We ran PBE+D3(BJ) on a freestanding sheet of HfSSe (space group P2_1/m) (3-layer slab) (remark: doubtful: the result may have an error that comes from the set-up or the analysis) and found that its m_e* is 0.39 m_0.
When a freestanding sheet of MgFeClBr3 is calculated with r²SCAN, the magnetic moment is 0.7 μB/atom.
We ran GGA-PBEsol on tungsten diphosphide (space group Cmc2_1) and found that its lattice parameter along the a axis is 3.148 Å, its unit-cell edge length b is 11.14 Å and its lattice constant c is 4.954 Å. In the lab, it shows a = 3.165, c = 4.973 Å (beta, orthorhombic, Cmc21 setting, on the paper's own axes).
When Fe substituting for Zn (site 1 of 5) in CdZn5O6 (space group P3m1) (1 in 15) is calculated with GGA-PBE, the substitution energy is 0.8 eV.
When a neutral N vacancy (next to 1 Si) in Hf3Si3N8 (space group R3) (28-atom cell) is calculated with GGA-PBEsol, the mean outward NN displacement Δr around the defect is -0.094 Å and the displacement d_max of the most displaced host atom is 0.564 Å.
We ran MACE-MPA-0 (machine-learned potential) on FeCo3 (space group Fm-3m) and found that its ΔE_mix vs. Im-3m Fe and Im-3m Co is -37.08 meV/atom.
We ran GGA-PBE on the (10-11) surface of indium (space group R-3m) (slab thickness = 5.8 Å) and found that its average distance from each atom to its closest neighbor is 3.263 Å, its extent of the slab's atomic coordinates along the surface normal is 2.866 Å and its smallest interatomic separation is 3.263 Å.
We ran GGA-PBEsol on a neutral Sb antisite on the Bi site (site 3 of 3) in a sheet of Bi3SbTe6 (relative to the pure elements, supercell of 20 atoms) (remark: doubtful: it includes the strain energy of another functional's geometry) and found that its defect formation energy is 0.3 eV.
When rock-salt NaF (space group Fm-3m) is calculated with rSCAN (remark: doubtful: it includes the strain energy of another functional's geometry), the formation energy is -3.0 eV/atom. When NaF (Fm-3m) is measured, the formation enthalpy is -136 kcal/mol (rock-salt).
When Sc2InN3 (space group P2_1/m) is calculated with GGA-PBEsol, the lattice parameter along the a axis is 5.518 Å, the unit-cell edge length b is 3.216 Å, the lattice constant c is 7.842 Å, the ρ is 5.888 g/cm³, the average distance from each atom to its closest neighbor is 2.222 Å and the conventional-cell β is 90.50 deg.
When Pd substituting for Ru in RuNiSi4 (space group P4/mmm) (1 in 4) is calculated with GGA-PBE, the electronic DOS in a window of about ±0.4 eV centered on the Fermi energy is 0.283 states/eV per atom.
We ran HSE06@PBE on Mg4TeSe3 (space group P-43m) and found that its theoretical widest gap in the density of states around E_F is 2.940 eV and its theoretical energy gap between occupied and unoccupied states is 2.940 eV.
We ran GGA-PBE on the (110) surface of CrMnTe2 (space group P4/mmm) (slab thickness = 8.6 Å) and found that its average distance from each atom to its closest neighbor is 2.811 Å, its extent of the slab's atomic coordinates along the surface normal is 6.036 Å and its smallest interatomic separation is 2.756 Å.
When an O substitutional on F in calcium fluoride (space group Fm-3m) (site fraction 1/16) is calculated with GGA-PBE, the net spin magnetisation per cell is 1 μB and the largest local magnetic moment (spin contribution) is 0.806 μB.
When the (001) surface of β-molybdenum monoboride (space group Cmcm) (slab thickness = 9.2 Å) is calculated with GGA-PBE, the theoretical band gap is 0.0 eV. In experiments on bulk MoB (β, Cmcm), the band gap is 0 eV (metallic, no gap).
We ran GGA-PBE on Tl3Cl2I (space group P-6m2) and found that its lowest zone-center optical phonon frequency (negative if imaginary) is 19.22 cm^-1.